| formula | symmetry | functional | remark | average volume per atom [Å³/atom] | experiment |
|---|---|---|---|---|---|
| orthorhombic CrAlSe3 | Cmc2_1 | r2SCAN+rVV10 | - | 22.4 | - |
| Cs2Rb2Na4Se3S | I4mm | HSE06 | - | 31.9 | - |
| monoclinic SnSe2 | C2/m | MACE-MPA-0+D3(BJ) (machine-learned potential) | - | 25.9 | SnSe2 (P-3m1): volume 25.64 Å³/atom (diffraction) |
| Cs2PoI6 | Fm-3m | PBEsol | - | 44.7 | volume 45.52 Å³/atom (diffraction) |
| orthorhombic Fe2CoNi | Pmmm | MACE-MPA-0 (machine-learned potential) | - | 11.5 | - |
| tetragonal RuNiAl2 | P4/mmm | SevenNet-l3i5 (machine-learned potential) | - | 12.9 | - |
| orthorhombic InAl4AsSb2P2 | Imm2 | HSE06 | - | 25.3 | - |
| PtCdAg3 | Cm | r2SCAN | - | 17.2 | - |
| Cs4IrS4 | C2/m | SevenNet-0 (machine-learned potential) | not the ground state; doubtful: it relaxed to a cell whose proportions differ from the given one's by over 8% | 38.1 | - |
| ScMnFe2C | P4/mmm | PET-OMat-S (machine-learned potential) | - | 11.5 | - |
| tetragonal Nb6Zn2MgIn3 | I4mm | PBEsol | - | 17.6 | - |
| Pt7Ag5 | C2/m | r2SCAN | - | 15.9 | - |
| Cu3Au-type PtCu3 | - | r2SCAN | - | 12.5 | - |
| Ta3FeIr4 | Cmmm | r2SCAN | - | 15.4 | - |
| monoclinic La3NTeSe | P2_1/m | PET-OMAD-S (machine-learned potential) | - | 29.6 | - |
| monoclinic HfZr2TiS2O6 | C2 | r2SCAN | - | 16.6 | - |
| orthorhombic FeS2 | - | PBEsol | - | 13.0 | volume 13.61 Å³/atom (diffraction) |
| monoclinic CoTe2 | C2/m | PBEsol | - | 21.0 | CoTe2 (Pnnm): volume 21.60 Å³/atom (diffraction) |
| Sc3Zn4SnSi | P-6 | WC | - | 17.1 | - |
| tetragonal Ti3NbCo4 | P4/mmm | PBEsol | - | 12.8 | - |
| tetragonal Ta5Te4 | I4/m | HSE12s | - | 21.3 | - |
| tetragonal ZrPtPd2 | P4/mmm | HSE06 | - | 16.0 | - |
| BiInS3 | Cm | SCAN+rVV10 | - | 24.0 | - |
| triclinic Zn2Cd3SeTe4 | P1 | Stillinger-Weber (force field) | - | 30.3 | - |
| monoclinic TlIn2N3O6 | C2 | MACE-MPA-0 (machine-learned potential) | doubtful: it relaxed to a cell whose proportions differ from the given one's by over 8% | 17.7 | - |
| tetragonal CaMgAgAu4 | I-4m2 | r2SCAN | - | 19.4 | - |
| tetragonal Ti2Ru4Ni2Al3Si | I4mm | r2SCAN | - | 13.1 | - |
| VSnS4 | P2/c | rVV10 | - | 21.2 | - |
| MgYPt2 | P4/mmm | PET-MAD-S 1.6 (machine-learned potential) | doubtful: it relaxed to a cell whose proportions differ from the given one's by over 8% | 18.6 | - |
| Co5GaAl4 | P4/mmm | SevenNet-l3i5 (machine-learned potential) | - | 11.7 | - |
| ZrNb3Ti2Ge4 | Amm2 | PBEsol | - | 16.5 | - |
| tetragonal Ba2Sr2SO3 | I4/mmm | SG4 | - | 22.2 | - |